Computed values

Au2GaBO4 (I-4) by DFT-r2SCAN -> mean atomic volume 11.5 Å^3/atom
CaGeTe2 (R-3m) by r2SCAN+rVV10 -> mean atomic volume 29.4 Å^3/atom
Mn3FeGe4 (R3) by DFT-r2SCAN -> mean atomic volume 13.6 Å^3/atom
Ca2IrIn8 (P4/mmm) by DFT-r2SCAN -> mean atomic volume 24.1 Å^3/atom
NaCaVO4 (Cmcm) by DFT-r2SCAN -> mean atomic volume 13.8 Å^3/atom [measured: volume 13.80 Å³/atom (diffraction)]
NbAs2 (C2/m) by DFT-r2SCAN -> mean atomic volume 18.2 Å^3/atom [measured: volume 18.01 Å³/atom (295 K, diffraction)]
Fe5Sb4 (Imm2) by DFT-r2SCAN -> mean atomic volume 17.4 Å^3/atom
anti-Ruddlesden–Popper Ca4As2O (I4/mmm) by DFT-r2SCAN -> mean atomic volume 22.6 Å^3/atom
LaMnSi2 (Cmcm) by DFT-r2SCAN -> mean atomic volume 19.6 Å^3/atom [measured: volume 18.86 Å³/atom (293 K, diffraction)]
BaW2O6 (C2/m) by DFT-r2SCAN -> mean atomic volume 15.1 Å^3/atom
Nb5Sb4 (I4/m) by DFT-r2SCAN -> mean atomic volume 21.5 Å^3/atom [measured: volume 21.02 Å³/atom (diffraction)]
Tc2MnSi (Fm-3m) by DFT-r2SCAN -> mean atomic volume 12.9 Å^3/atom